PBEsol predicts that PdNaRbC2 (space group P3m1, trigonal) (remark: without LO-TO splitting) has a highest zone-center phonon frequency of 1844 cm-1. MACE-MPA-0 (machine-learned potential) predicts that Ru2YGeAs (space group I4mm, tetragonal) (remark: without LO-TO splitting) has a highest zone-center phonon frequency of 261 cm-1. r²SCAN predicts that Ba2Cs2AsSb (space group P4mm, tetragonal) (at p = 0.5 GPa) (remark: without LO-TO splitting) has a highest zone-center phonon frequency of 121 cm-1. r²SCAN predicts that OsCa2O6 (space group P-3, trigonal) (at the lattice parameters of Sr2OsO6) (remark: without LO-TO splitting) has a highest zone-center phonon frequency of 798 cm-1. HSE06 predicts that GaNbO4 (space group C2/m) (+4.5% biaxial strain in the (010) plane, other dimensions held) (remark: without LO-TO splitting) has a highest zone-center phonon frequency of 863 cm-1. PET-OMat-S (machine-learned potential) predicts that YRuAl2 (space group Cmcm) (remark: without LO-TO splitting) has a highest zone-center phonon frequency of 327 cm-1. PBEsol gives TiZrHfN3 (space group P-6m2, hexagonal) (remark: without LO-TO splitting) a highest zone-center phonon frequency of 673 cm-1. PET-OMat-S (machine-learned potential) gives BaGe2Si2 (space group P-3m1, trigonal) (remark: without LO-TO splitting) a highest zone-center phonon frequency of 275 cm-1. r²SCAN gives Al2Ga2P3Sb (space group C2, monoclinic) (at p = 3 GPa) (remark: without LO-TO splitting) a highest zone-center phonon frequency of 457 cm-1. r²SCAN predicts that SnHf3O8 (space group I-42m, tetragonal) (biaxial ε∥ = +3.6%, (001) plane) (remark: without LO-TO splitting) has a highest zone-center phonon frequency of 672 cm-1. Experimentally, Cl (Cmce) at ambient pressure has a highest zone-centre phonon of 539 cm⁻¹ (Raman spectroscopy). LDA gives chlorine (space group P21/c, monoclinic) (at p = 4.5 GPa) (remark: without LO-TO splitting) a highest zone-center phonon frequency of 426 cm-1. MACE-MPA-0+D3(BJ) (machine-learned potential) gives HfZn2O4 (space group C2/m, monoclinic) (biaxial ε∥ = +1%, (010) plane) (remark: without LO-TO splitting) a highest zone-center phonon frequency of 698 cm-1. PBEsol gives TiLi2K2Se4 (space group C222, orthorhombic) (remark: without LO-TO splitting) a highest zone-center phonon frequency of 448 cm-1. r²SCAN predicts that ZnCoRhTa (space group I-4m2, tetragonal) (remark: without LO-TO splitting) has a highest zone-center phonon frequency of 231 cm-1. r²SCAN gives ZnTl2GeS4 (space group I-42m, tetragonal) (at the lattice parameters of Tl2CdGeS4) (remark: without LO-TO splitting) a highest zone-center phonon frequency of 378 cm-1. PBEsol gives AlGaCu (space group F-43m, cubic) (remark: without LO-TO splitting) a highest zone-center phonon frequency of 266 cm-1.